rhombohedral BaLaNO [No. 160] by HSE → formation energy -1.9 eV per atom
cubic Ir7In [No. 225] by PET-MAD-S 1.6 (machine-learned potential) → longitudinal speed of sound in a polycrystal 4.816 km/s, transverse speed of sound in a polycrystal 2.754 km/s, elastic Debye temperature 371.9 K
orthorhombic SrCaRh2Sn2 [No. 74] by r²SCAN → volume 25 Å³ per atom
Ca5Te3SSe [Cm], on the lattice of Sr5Te3SSe by HSE → computed band gap 2.7 eV
tetragonal Ba2Ga [No. 139] by GGA-PBEsol (remark: without LO-TO splitting) → highest zone-center phonon 108 cm⁻¹
trigonal Sn2TiS3Se3 [No. 156] by optB88-vdW (remark: without LO-TO splitting) → highest zone-center phonon 321 cm⁻¹
SnCSi [Imm2] by r²SCAN → longest distance from C to its first shell of neighbours 2.231 Å
rhombohedral CsNa2BiBr6 [No. 146], +2.4% biaxial strain in the (0001) plane by GGA-PBEsol → volume 36 Å³ per atom
triclinic SiGe3S6Se2 [No. 1] by HSE06+D3(BJ) → volume 25 Å³ per atom
orthorhombic PbYAgS2Se [No. 63] by GGA-PBEsol (remark: without LO-TO splitting) → highest zone-center phonon 268 cm⁻¹
theta-aluminum(III) oxide, at 6 GPa by GGA-PBEsol (remark: without LO-TO splitting) → highest zone-center phonon 844 cm⁻¹; vs experiment: Al2O3 (corundum, R-3c) at ambient pressure: highest zone-centre phonon 751 cm⁻¹ (ceramic, Raman backscattering)
orthorhombic Sc3Se2S [No. 71] by HSE → volume 19 Å³ per atom